At the MACE-MPA-0 (machine-learned potential) level, HgCd3S2Te2 (space group P3m1) shows a volume of 32 Å³ per atom.
According to DFT-HSE06, Cd2SiGePAs3 (space group P1) has a volume of 24 Å³ per atom.
At the DFT-PBEsol level, BeInAlSe2S2 (space group C2) shows a volume of 22 Å³ per atom.
At the SCAN+rVV10 level, zinc-blende ScN (space group F-43m) shows a volume of 14 Å³ per atom. In the lab, ScN (Fm-3m) shows a volume of 10.94 Å³/atom (diffraction).
At the vdW-DF3-opt1 level, SrSe (space group P6_3/mmc) shows a volume of 30 Å³ per atom. Experiment gives SrSe (Fm-3m) a volume of 30.23 Å³/atom (diffraction).
According to DFT-PBEsol, Rb4SSe (space group P4/mmm) has a volume of 40 Å³ per atom.
At the DFT-r2SCAN level, ScNbRuFe (space group F-43m) shows a volume of 15 Å³ per atom.
At the PET-OMat-S (machine-learned potential) level, MgYPtGe2 (space group I-4m2) shows a volume of 19 Å³ per atom.
According to HSE06+D3, HfSe2 (space group R-3m) has a volume of 26 Å³ per atom.
According to PET-MAD-S 1.6 (machine-learned potential), CuPt4 (space group I4/m) (+0.8% isotropic strain within the (001) plane) has a volume of 15 Å³ per atom.
At the rVV10 level, Nb3SeTe8 (space group C2/m) shows a volume of 29 Å³ per atom.
At the r2SCAN+D3(BJ) level, Zn2SiGeSe6 (space group R3) (-1.5% [0001] uniaxial strain) shows a volume of 22 Å³ per atom.
At the rVV10 level, alpha-N (space group Pa-3) shows a volume of 20 Å³ per atom.
According to DFT-HSE06, SiSn (space group Pmna) has a volume of 26 Å³ per atom.
At the r2SCAN+rVV10 level, NaHSe (space group I4mm) shows a volume of 21 Å³ per atom.
At the DFT-PBEsol level, CdPtSn2O6 (space group Cmmm) (under an applied pressure of 1.5 GPa) shows a volume of 12 Å³ per atom.